monoclinic Ga3Se2S (#8) was studied in PET-OMAD-S+D3(BJ) (machine-learned potential), where its lowest zone-center optical phonon frequency (negative if imaginary) equals 53.68 cm⁻¹.
Within PET-OMat-S (machine-learned potential), CoPd (C2/m) is found to have an atomic volume of 13.3 Å³/atom.
In experiments on InSe (R3m), a = 4.001 Å (γ, single crystal) and the density is 5.53 g/cm³ (rhombohedral). gamma-InSe (#160) was studied in PBE+D3(BJ), where its a-axis length equals 4.038 angstrom, its c-axis length equals 24.92 angstrom, its density equals 5.486 g/cm^3, its average nearest-neighbour interatomic distance equals 2.662 angstrom, its minimum first-shell distance around In equals 2.662 angstrom and its distance from indium to the furthest atom in its first coordination sphere equals 2.794 angstrom.
Measurements on BaO (phase not stated) find an electron mass of 0.59 m_e (600 K, Hall mobility). BaO (P4/nmm) was studied in r2SCAN+D3(BJ), where its average electron effective mass equals 0.75 m0.
cubic ordered Ta0.5Nb0.5Co2 (#216) (FM ordering) was studied in LDA (remark: doubtful: it includes the strain energy of another functional's geometry), where its enthalpy of formation equals -0.27 eV per atom.
Within SevenNet-l3i5 (machine-learned potential), tetragonal PrScAgZn (#99) (remark: doubtful: it relaxed to a cell whose proportions differ from the given one's by over 8%) is found to have an atomic volume of 22.8 Å³/atom.
Within HSE06, trigonal ordered Sn0.25Si0.75O2 (#143) is found to have a computed band gap of 5.33 eV.
As measured, Mn4N (Pm-3m) has a volume of 11.57 Å³/atom (diffraction). Within SevenNet-l3i5 (machine-learned potential), Mn4N (Pm-3m) is found to have an atomic volume of 10.5 Å³/atom.